Calculated properties

* MoNi3 in Pmmn: AM05 volume 11.3 A^3/atom; vs measured: volume = 11.90 Å³/atom (diffraction)